Calculations on SrZrSi2O7 in P21/c with r²SCAN+rVV10 yield a shear elastic modulus of 54 GPa and a Young's modulus of 138 GPa.
With r²SCAN+rVV10, we obtain for La4Ti3O12 in R-3 an average volume per atom of 12.2 Å^3/atom. Experiment gives it a volume of 12.33 Å³/atom (diffraction).